Simulation summary

rhombohedral CuNi₂Si₄ [R3̄m]; DFT-r2SCAN; shear modulus 67 GPa; Young's modulus 174 GPa
monoclinic Ti₂GaIn₃O₁₀ [P2₁], gap: G0W0, wavelength: 248, period: 100, width: 30, height: 150; Meep, on r2SCAN+U with the gap of G₀W₀@r2SCAN; wire-grid extinction ratio at 248 nm 14.8 dB; wire-grid transmittance at 248 nm 56 %
orthorhombic MgBa₄Si₂N₆ [Fddd]; DFT-r2SCAN; volume 17.6 Å³ per atom
monoclinic P₂Te₂O₉ [Cc]; AMSET (on r2SCAN's bands); mobility of electrons in the photodiode 1.2 cm²/(V s); mobility of holes in the photodiode 2.8 cm²/(V s)
Na2HgS2 [Pbca], (021) surface; r2SCAN+rVV10; surface energy 0.42 J/m²
gamma-tellurium dioxide; Meep, on r2SCAN with the gap of HSE06; efficiency of a flat lens's zone at 532 nm 37.7 %
monoclinic tungsten trioxide (WO₃) [P2₁/c]; r2SCANh; magnetic moment 0.00 μB per atom
hexagonal Y₆Sr₂BaO₁₂ [P6̄]; DFT-r2SCAN; bulk modulus 122 GPa
kalininite (zinc thiochromite); DFT-r2SCAN; largest atomic moment 2.77 μB; magnetisation 0.56 T; lead of parallel spins over the best other order 1 meV per magnetic atom; vs measured: saturation moment per atom = 0.8571 μB (single crystal, in a saturating field, 1.5 K, pulsed-field magnetisation)
hexagonal CrTiAs [P6̄2m]; DFT-r2SCAN; shear modulus 74 GPa; Young's modulus 183 GPa
orthorhombic IrFe₅ [Cmmm]; r2SCAN, with independent particles; film's extinction coefficient k at 193 nm 1.97; film's refractive index n at 193 nm 1.14; thickness for an optical density of 3 at 193 nm 57 nm
tetragonal sodium tetrafluorobromate (NaBrF₄) [I4/mcm]; HSE06+D3; magnetic moment 0.00 μB per atom
Fe5Ge [P-3m1], (0001) surface; DFT-r2SCAN; surface energy 1.95 J/m²
triclinic IrLaO₅ [P1̄]; DFT-r2SCAN; bulk modulus 68 GPa
(210) cubic SnPdSe surface [P2₁3]; DFT-r2SCAN; work function 4.93 eV
orthorhombic AlCuSeS [I2₁2₁2₁]; TASK; theoretical excess of the least direct gap over the band gap in TASK 0.02 eV
AuBe5-type Ni₅Zr; DFT-r2SCAN; shear modulus 98 GPa; Young's modulus 251 GPa; vs measured: Ni5Zr (F-43m): Young's modulus = 250.2 GPa (polycrystal, film, nanoindentation)
trigonal Zr₂HfN₃ [P3̄m1]; the bands' velocities (r2SCAN, with PBEsol's spin-orbit correction); plasma energy in r2SCAN, with any correction for spin-orbit coupling 8.09 eV
orthorhombic Ta₃Ti₅Ra₃LiO₂₁ [Cmc2₁]; Boltzmann equation in r2SCAN; share of the lattice thermal conductivity that is tunnelling between modes at 300 K by the Boltzmann equation in r2SCAN 38.27 %; mean width of the phonons, as a share of their frequency, at 300 K by the Boltzmann equation in r2SCAN 4.07 %
orthorhombic Al₂Sr₃N₄ [Pnna], temperature: 300; Boltzmann equation in the hybrid HSE06; mean lattice thermal conductivity at 300 K by the Boltzmann equation in HSE06 3.71 W/(m K); lattice thermal conductivity in its worst direction at 300 K by the Boltzmann equation in HSE06 2.54 W/(m K); ratio of the best direction's lattice thermal conductivity to the worst's at 300 K by the Boltzmann equation in HSE06 2.32; mean width of the phonons, as a share of their frequency, at 300 K by the Boltzmann equation in HSE06 1.84 %; share of the lattice thermal conductivity that is tunnelling between modes at 300 K by the Boltzmann equation in HSE06 15.04 %
trigonal ScAgSe₂ [P3̄m1]; strained cells' levels (r2SCAN, without spin-orbit coupling); electrons' deformation potential 1.2 eV
trigonal In₃Pt₂ [P3̄m1], wavelength: 633, thickness: 10; r2SCAN+rVV10; yellowness b* 3; chroma C* 4; share of sunlight that a flat surface absorbs 43 %; transmittance of daylight through a film 10 nm thick 21 %; width of the hyperbolic range of photon energy 0.00 eV; contrast of the reflectance between polarisations at 633 nm 5 points
orthorhombic Ti₂PbO₆ [Pbcn], gap: HSE06, wavelength: 589, thickness: 500; r2SCAN with independent particles and HSE06's gap; spread of the onset of absorption between polarisations 0.13 eV; absorption coefficient at 589 nm 0.00 per μm; limiting solar efficiency of a film 500 nm thick 0.9 %; electronic permittivity by independent particles 5.72; Abbe number 15.7
ZnWO4 [P2/c]; DFT-HSE06; static dielectric constant 18.2; vs measured: static permittivity = 16.6
K2AgP [Cmcm]; DFT-HSE06; theoretical band gap 1.82 eV
monoclinic Nb₅HfC₄ [C2/m]; isotropic Eliashberg theory in r2SCAN; superconducting temperature by isotropic Eliashberg theory 0.2 K
monoclinic ordered Ga₀.₂₅Al₀.₇₅N [Cm]; DFT-r2SCAN; electronic permittivity by r2SCAN 4.47
tetragonal Au₂BeGeSe₄ [I4̄]; DFT-r2SCAN; volume 22.7 Å³ per atom
Ta3GaC2 [P63/mmc], (0001) surface; DFT-r2SCAN; surface energy 2.56 J/m²
monoclinic GaAg₂NaF₆ [P2₁/c]; r2SCAN0; static dielectric constant 7.3
rhombohedral Cs₂HfB₂O₆ [R3̄m]; DFT-HSE06; theoretical least direct gap 5.61 eV
rhombohedral In₂MgLi₅ [R3̄m]; DFT-PBEsol; phonon-limited resistivity at 300 K along the best direction 10.63 μΩ cm; ratio of the highest to the lowest resistivity by direction 1.13; phonon-limited resistivity at 77 K by Ziman's formula 1.74 μΩ cm; rise of the phonon-limited resistivity with temperature at 300 K 0.376 % per K; Drude lifetime of the electrons at 300 K 10.9 fs; plasma energy in PBEsol 6.38 eV